Calculated properties

vdW-DF3-opt2 predicts that K4CdAs2 (R-3m) has an electron effective mass of 0.22 m_e.

r²SCAN gives NaCl (R3m) (biaxially strained by -1.5% in the (11-20) plane) an electron effective mass of 0.48 m_e.

r2SCAN+D3(BJ) predicts that ScHBrI (P3m1) has an electron effective mass of 2.38 m_e.

HSE06+D3 predicts that CH4N2Se (Pmc2_1) (shear strain of +3.6% between the [100] and [001] directions) has an electron effective mass of 1.79 m_e.

GGA-PBEsol predicts that Zn3AsCl3 (Pm) has an electron effective mass of 0.22 m_e.

r²SCAN predicts that Bi2S3 (Pccn) (remark: doubtful) has an electron effective mass of 0.36 m_e. As measured, Bi2S3 (Pnma) has an electron mass of 0.76 m_e (polycrystal, 3.4e+19 carriers per cm³, 295 K).

GGA-PBEsol gives CuGaSi2O6 (R3) (at 20 GPa) an electron effective mass of 0.40 m_e.

optB88-vdW gives C5H8N4O4 (Cc) an electron effective mass of 4.51 m_e.

GGA-PBEsol predicts that YPO4 (P6_222) has an electron effective mass of 0.62 m_e.

GGA-PBEsol gives Zn4SSeTe2 (I-42m) an electron effective mass of 0.10 m_e.

r²SCAN gives CsPO2 (P3_121) an electron effective mass of 4.09 m_e.

LAK predicts that BiNbO4 (Cmc2_1) (uniaxially strained by +2% along [010], zero transverse strain) has an electron effective mass of 1.08 m_e.

HSE06+D3(BJ) predicts that alpha-O (C2/m) (biaxially strained by -4.5% in the (100) plane) has an electron effective mass of 1.79 m_e.

r²SCAN gives CdMgSe2 (P3m1) an electron effective mass of 0.16 m_e.

rVV10 gives Au2ClF3 (P-1) (remark: doubtful) an electron effective mass of 1.00 m_e.

WC predicts that Cs2NaGaBr6 (Fm-3m) (lattice fixed to that of Cs2NaInBr6) has an electron effective mass of 0.32 m_e.

GGA-PBEsol predicts that BiSeO (I4/mmm) (remark: doubtful: the gap is so narrow that the bands may be inverted) has an electron effective mass of 0.25 m_e.

TASK predicts that NaCa2BiO5 (Immm) has an electron effective mass of 0.81 m_e.

GGA-PBEsol gives Mg3Hg5S8 (R3m) (external pressure of 2 GPa) an electron effective mass of 0.06 m_e.

HSE06+D3 predicts that C5H3BrN2Se2 (P1) (at 4 GPa) has an electron effective mass of 0.90 m_e.

r2SCAN+D3(BJ) predicts that hexaiodobenzene (C6I6) (biaxially strained by -0.75% in the (001) plane) has an electron effective mass of 0.64 m_e.

GGA-PBEsol predicts that CaGeAs2O8 (C2/m) has an electron effective mass of 0.44 m_e.

r²SCAN gives CaLiBi (P4/nmm) (remark: doubtful) an electron effective mass of 1.85 m_e.

r2SCAN+D3(BJ) gives CH3GeNO (Pnma) (external pressure of 2 GPa) an electron effective mass of 0.86 m_e.

r2SCAN+rVV10 gives C4Cl6Ge2O4Ru (P2_1/c) (external pressure of 1 GPa) (remark: doubtful) an electron effective mass of 3.63 m_e.

HSEsol gives KAuH3 (I4/mmm) (remark: doubtful) an electron effective mass of 0.24 m_e.

r2SCAN+D3(BJ) predicts that C10H10O4S2 (P-1) (external pressure of 8 GPa) has an electron effective mass of 1.20 m_e.

r²SCAN predicts that AlInPSb (Pm) has an electron effective mass of 0.15 m_e.

mTASK gives Xe (Fm-3m) (external pressure of 4 GPa) an electron effective mass of 0.46 m_e.

GGA-PBEsol gives LuZrNO2 (Imma) an electron effective mass of 0.32 m_e.

HISS gives CH3N3O2Se (P-1) (biaxially strained by +0.8% in the (010) plane) (remark: doubtful) an electron effective mass of 3.60 m_e.

GGA-PBEsol gives BaSnCl4 (P4/mmm) an electron effective mass of 0.44 m_e.